Within PBEsol, Pt$_{5}$RuGe$_{2}$Si (space group Amm2, No. 38) is found to have a lowest ω$_{opt}$(Γ) (< 0 if imaginary) of 54.84 cm⁻¹, a λ$_{e}$-ph of 0.434 and a 300 K electron mean free path of 4.136 nm.
cubic magnesium peroxide (-4.5% biaxial strain parallel to (001)) was studied in HISS, where its calculated band gap E$_{g}$ equals 8.0 eV. Measurements on MgO2 (Pa-3) find an optical gap of 4.41 eV (nanostructure, UV-Vis absorption).
Within r2SCAN, LaCu$_{2}$Zn$_{2}$ (space group I4/mmm, No. 139) (+3% biaxial strain parallel to (110)) is found to have a N(E) within ~0.2 eV of E$_{F}$ of 0.581 states/eV per atom, a strain energy E$_{s}$ of 2.967 meV atom⁻¹ and a mean in-plane stress (negative in compression) of 1.261 GPa.
Hf$_{2}$MoAu (space group P4/mmm, No. 123) was studied in HSE06, where its bulk modulus equals 154 GPa.